Calculated properties

## HgSiBi2 [P3m1]
PBEsol results
electronic density of states near the Fermi level (within about 0.2 eV): 0.516 states/eV per atom
mean Fermi speed: 4.606 10⁵ m/s

## cubic Hg$_{3}$Bi$_{2}$ [#224]
WC results
electronic density of states near the Fermi level (within about 0.2 eV): 0.628 states/eV per atom

## SnTe, sheet
LDA results
average nearest-neighbour interatomic distance: 2.884 Å
vertical distance between the top and bottom atoms: 3.141 Å
length of lattice vector a: 4.433 Å
b-axis length: 4.437 Å
⟨d⟩ from the Te site to its 5 NNs: 3.094 Å

## 4H-ZnS [P63mc], started as P63mc (form 1)
r2SCAN results
V/N: 19.6 Å3/atom
experiment: volume 19.81 Å³/atom (4-layer polytype, diffraction)

## HfVS$_{4}$, 2D form
PBE results
remark: doubtful
WF: 5.64 eV

## trigonal In$_{5}$GaTe$_{2}$Se$_{4}$ [#156], +1.5% uniaxial strain along [11-20], other dimensions held
PBE+D3 results
remark: doubtful: the gap is so narrow that the bands may be crossed or inverted
calculated band gap: 0.10 eV

## SnSi3 [Pmma], +3% uniaxial strain along [010]
PBE results
remark: doubtful
energy difference ΔE with respect to the unstrained lattice: 5.906 meV atom⁻¹

## ZrO2 [P42/nmc], -1.2% uniaxial strain along [001]
RPBE results
softest optical mode frequency at q = 0 (negative if unstable): 53.54 cm⁻¹

## monoclinic ZrV$_{2}$IrSi$_{4}$ [#6]
LDA results
electronic density of states near the Fermi level (within about 0.2 eV): 0.595 states/eV per atom

## zinc-blende GaAs, +1.5% shear strain between [110] and [001]
bond-order (force field) results
energy difference ΔE with respect to the unstrained lattice: 0.764 meV atom⁻¹
shear stress σ$_{s}$: 0.720 GPa

## rutile (TiO$_{2}$), -3% biaxial strain in the (001) plane
GFN1-xTB (tight binding) results
hole effective mass (harmonic mean over directions): 0.788 m₀
energy difference ΔE with respect to the unstrained lattice: 14.15 meV atom⁻¹
avg. in-plane stress (+ = tension): -8.691 GPa
experiment: unstrained TiO2 (anatase, I41/amd): hole mass 0.8 m_e (298 K)

## SnGe [Pmm2], -2% uniaxial strain along [010]
PBE results
V/N: 29.6 Å3/atom

## monoclinic Cd$_{5}$Hg$_{3}$Te$_{8}$ [#8]
Stillinger-Weber (force field) results
softest optical mode frequency at q = 0 (negative if unstable): 31.03 cm⁻¹

## alpha-quartz SiO2 [P3221], +2% uniaxial strain along [1-100]
PBE results
length of lattice vector a: 5.097 Å
lattice parameter c: 5.497 Å
density ρ: 2.446 g cm⁻³
average nearest-neighbour interatomic distance: 1.626 Å
distance from silicon to the closest atom in its first coordination shell: 1.626 Å
distance from silicon to the furthest atom in its first coordination sphere: 1.629 Å
experiment: unstrained SiO2 (α-quartz (low quartz), P3121): density 2.65 g/cm³; unstrained SiO2 (α-quartz, P3221): a = 4.914, c = 5.405 Å

## rhombohedral AlBNP [#160]
HSE06@PBE results
calculated band gap: 1.55 eV

## Ca3In2As4 [Pnnm], +3% biaxial strain in the (010) plane
HSEsol results
calculated band gap: 0.64 eV

## trigonal MoReS$_{3}$Se [#156], +2.4% biaxial strain in the (0001) plane
PBE+D3(BJ) results
out-of-plane strain ε$_{⊥}$ for the (0001) orientation: -1.437 %

## In2GaAlO6 [Cm], +1% biaxial strain in the (001) plane
SevenNet-0 (machine-learned potential) results
energy difference ΔE with respect to the unstrained lattice: 1.302 meV atom⁻¹
avg. in-plane stress (+ = tension): 1.671 GPa

## 3R-WS$_{2}$, -2.25% biaxial strain in the (0001) plane
GW (G0W0 from PBE) results
calculated band gap: 1.37 eV
experiment: unstrained WS2 (3R, R3m): optical gap 2.07 eV

## cubic Ag$_{3}$Sn [#221]
PBE results
softest optical mode frequency at q = 0 (negative if unstable): 79.15 cm⁻¹

## tetragonal ZrHfSe$_{4}$ [#115], at 0.5 GPa
PBE results
calculated min. direct gap: 0.358 eV

## trigonal Mg$_{4}$As$_{2}$O$_{9}$ [#165]
PBE results
remark: without LO-TO splitting
top zone-centre optical mode: 720 cm⁻¹

## MgCd2SnO4 [Amm2]
optB86b-vdW results
hole effective mass (harmonic mean over directions): 0.638 m₀

## In6P5As [Pmm2]
PET-OMat-S (machine-learned potential) results
bulk modulus: 56 GPa